We ran PET-OMAD-S (machine-learned potential) on ScAl<sub>5</sub>N<sub>6</sub> in P31m and found that its atomic volume is 11 A^3/atom.
When HgBe<sub>3</sub>S<sub>2</sub>Se<sub>2</sub> in Cmm2 is calculated with MACE-MPA-0 (machine-learned potential), the atomic volume is 19 A^3/atom.
When K<sub>2</sub>GaAlO<sub>4</sub> in P2/m is calculated with HISS+SOC, the atomic volume is 11 A^3/atom.
When BeS in P4/nmm is calculated with HSE06+D3, the atomic volume is 16 A^3/atom.
When Zn3PdAg in C2/c is calculated with PET-OMAD-S (machine-learned potential), the atomic volume is 14 A^3/atom.
When W<sub>2</sub>SeO<sub>5</sub> in I4/mmm is calculated with HSE06, the atomic volume is 15 A^3/atom.
We ran HSE06 on LiAg<sub>2</sub>Al in Fm-3m and found that its atomic volume is 16 A^3/atom. Experiment gives LiAg2Al (Fm-3m) a volume of 15.74 Å³/atom (diffraction).
When CdZn4Te5 in P3m1 is calculated with SOGGA, the atomic volume is 29 A^3/atom.
We ran HISS on D022 VAl<sub>3</sub> and found that its atomic volume is 14 A^3/atom.
We ran HSE06 on Pt4Ta3Nb in I4/mmm and found that its atomic volume is 16 A^3/atom.
When CsBi<sub>2</sub>F<sub>7</sub> in Cmmm is calculated with PBEsol, the atomic volume is 20 A^3/atom.
We ran r2SCAN on Tl<sub>3</sub>TeBr in C2/m and found that its atomic volume is 37 A^3/atom.